Simulation summary

3R-silver nickelate by DFT-PBE → lattice parameter a 2.961 Å, c-axis length 18.49 Å, density ρ 7.045 g/cm^3, average nearest-neighbour interatomic distance 2.002 Å, minimum first-shell coordination distance d$_{min}$ of Ni 1.965 Å, longest Ni bond length in the first coordination shell 1.965 Å; vs experiment: a = 2.939, c = 18.37 Å (diffraction)
arsenic pentafluoride (space group I4/m, No. 87), biaxially strained by +0.8% in the (001) plane by PBE+D3(BJ) (remark: doubtful) → lattice parameter a 6.586 Å
NiMoAl10 (space group P312) by DFT-PBE → lattice parameter a 4.876 Å, c-axis length 8.927 Å, density ρ 3.835 g/cm^3, average nearest-neighbour interatomic distance 2.745 Å, minimum first-shell coordination distance d$_{min}$ of Ni 2.730 Å, longest Ni bond length in the first coordination shell 2.815 Å
Cd2SeTe (space group P3m1) by DFT-PBE → lattice parameter a 4.535 Å, c-axis length 7.424 Å, density ρ 5.417 g/cm^3, average nearest-neighbour interatomic distance 2.734 Å
Ta3W4Ag (space group Pm), +0.5% uniaxial strain along [010] by DFT-PBE → lattice parameter a 2.758 Å, unit-cell edge length b 4.678 Å, c-axis length 10.61 Å, density ρ 16.89 g/cm^3, average nearest-neighbour interatomic distance 2.742 Å, minimum first-shell coordination distance d$_{min}$ of W 2.697 Å
PtNi6 (space group C2/m), spins ferromagnetic by DFT (LDA) → lattice parameter a 10.61 Å, unit-cell edge length b 2.537 Å, c-axis length 6.052 Å, density ρ 11.95 g/cm^3, average nearest-neighbour interatomic distance 2.420 Å, β (conventional cell) 111.0 °
N$_{2}$VZr (space group R$\bar{3}$m, No. 166) by DFT (r2SCAN) → lattice parameter a 3.120 Å, c-axis length 14.77 Å, density ρ 6.811 g/cm^3, average nearest-neighbour interatomic distance 2.159 Å, minimum first-shell coordination distance d$_{min}$ of V 2.136 Å, longest V bond length in the first coordination shell 2.136 Å
MoSeTe, sheet by DFT-PBEsol → lattice parameter a 3.377 Å, unit-cell edge length b 5.825 Å, average nearest-neighbour interatomic distance 2.579 Å, out-of-plane distance between the outermost atoms 3.753 Å
AgHf$_{2}$ (space group I4/mmm, No. 139), biaxially strained by +1.5% in the (001) plane by DFT-PBEsol → lattice parameter a 3.225 Å, c-axis length 11.61 Å, density ρ 12.79 g/cm^3, average nearest-neighbour interatomic distance 2.972 Å, minimum first-shell coordination distance d$_{min}$ of Ag 2.972 Å, longest Ag bond length in the first coordination shell 3.225 Å
ErTbNi2Al8 (space group Cmmm) by DFT-PBE → lattice parameter a 11.57 Å, unit-cell edge length b 17.79 Å, c-axis length 4.054 Å
MnSb2FeO6 (space group R3) by DFT-PBE → lattice parameter a 5.639 Å, c-axis length 14.32 Å, density ρ 5.689 g/cm^3, average nearest-neighbour interatomic distance 1.955 Å
La$_{3}$O$_{14}$SnV$_{5}$ (space group C2, No. 5) by PBE+U → lattice parameter a 14.76 Å, unit-cell edge length b 8.146 Å, c-axis length 5.409 Å, β (conventional cell) 92.50 °
MgO$_{2}$Sr (space group R$\bar{3}$m, No. 166), at 4 GPa by DFT-PBE → lattice parameter a 3.308 Å, c-axis length 16.38 Å, density ρ 4.620 g/cm^3, average nearest-neighbour interatomic distance 2.294 Å, Mg-site bond length averaged over the 6 nearest neighbours 2.234 Å
Fe$_{2}$IrNi$_{5}$ (space group I4/mmm, No. 139), at 16 GPa by DFT-PBE → lattice parameter a 4.969 Å, c-axis length 7.113 Å, density ρ 11.30 g/cm^3, average nearest-neighbour interatomic distance 2.484 Å, minimum first-shell coordination distance d$_{min}$ of Ir 2.484 Å, longest Ir bond length in the first coordination shell 2.500 Å
silica (space group P6$_{2}$22, No. 180), biaxially strained by +3% in the (11$\bar{2}$0) plane by DFT (LDA) → lattice parameter a 5.117 Å, c-axis length 5.695 Å, density ρ 2.394 g/cm^3, average nearest-neighbour interatomic distance 1.615 Å, minimum first-shell coordination distance d$_{min}$ of Si 1.610 Å, longest Si bond length in the first coordination shell 1.620 Å; vs experiment: unstrained SiO2 (β-quartz, P6222): a = 5.01, c = 5.47 Å (high-temperature phase), density = 2.53 g/cm³ (high-temperature phase)
Ge$_{3}$Ni$_{4}$Si (space group Pmn2$_{1}$, No. 31), uniaxial [001] strain of +3% by DFT (r2SCAN) → lattice parameter a 3.303 Å, unit-cell edge length b 10.68 Å, c-axis length 5.921 Å, density ρ 7.648 g/cm^3, average nearest-neighbour interatomic distance 2.320 Å, minimum first-shell coordination distance d$_{min}$ of Si 2.270 Å